| Formula | Space group | Case | Theory | Remark | Result | measured |
|---|---|---|---|---|---|---|
| Ca2LiNS | P4/mmm, no. 123 | - | DFT (PBEsol) | - | VRH shear modulus G 50.90 GPa; polycrystalline Young's modulus (Hill) 122.1 GPa; C11 164.5 GPa; C12 35.34 GPa; C13 21.36 GPa | - |
| Mg2CuGaSe4 | I-42m | - | HLE17 | - | hole eff. mass (directional harmonic avg.) 0.936 m0 | - |
| CoMn3 | P63/mmc, no. 194 | - | SevenNet-0 (machine-learned potential) | without LO-TO splitting | highest phonon wavenumber at q = 0 (without LO–TO splitting) 306 cm-1 | - |
| α-trisilicon tetranitride | - | +3% biaxial strain in the (11-20) plane | DFT-LDA | - | calculated smallest direct gap 4.596 eV | unstrained Si3N4 (P31c): optical gap 5.6 eV (powder, diffuse reflectance edge) |
| HgSrAsH | P3m1, no. 156 | - | DFT (PBEsol) | - | lowest ω_opt(Γ) (< 0 if imaginary) 87.57 cm-1 | - |
| Ca3Al2GaSi2TaO14 | C2, no. 5 | - | DFT (PBEsol) | - | static relative permittivity 20.1 | - |
| bismuth oxysulphide | P-3m1, no. 164 | -2% biaxial strain in the (0001) plane | DFT (PBEsol) | - | lowest ω_opt(Γ) (< 0 if imaginary) 72.93 cm-1 | - |
| VTiS4 | P2/m, no. 10 | on the lattice of HfVS4 | PBEsol+DMFT | - | calculated VBM–CBM gap 0.00 eV | - |
| wolframite-type GaTaO4 | P2/c | +0.5% uniaxial strain along [100] | DD-RSH-CAM | - | calculated smallest direct gap 6.612 eV | - |
| B1 cadmium(II) sulfide | - | +1% biaxial strain in the (110) plane, other dimensions held | DFT (PBEsol) | without LO-TO splitting | highest phonon wavenumber at q = 0 (without LO–TO splitting) 136 cm-1 | CdS (F-43m): highest zone-centre phonon 246 cm⁻¹ (film, 4.1 nm, 100 K, in situ resonant Raman) |
| Ti3SO5 | P31m | - | GFN1-xTB (tight binding) | - | calculated smallest direct gap 1.043 eV | - |
| Mn2DyGeSi | I4mm, no. 107 | - | r2SCAN meta-GGA | - | electronic density of states near the Fermi level (within about 0.2 eV) 0.858 states/eV per atom; DOS spin polarization near E_F -61.83 %; largest local spin magnetic moment μ_spin 4.686 Bohr magnetons | - |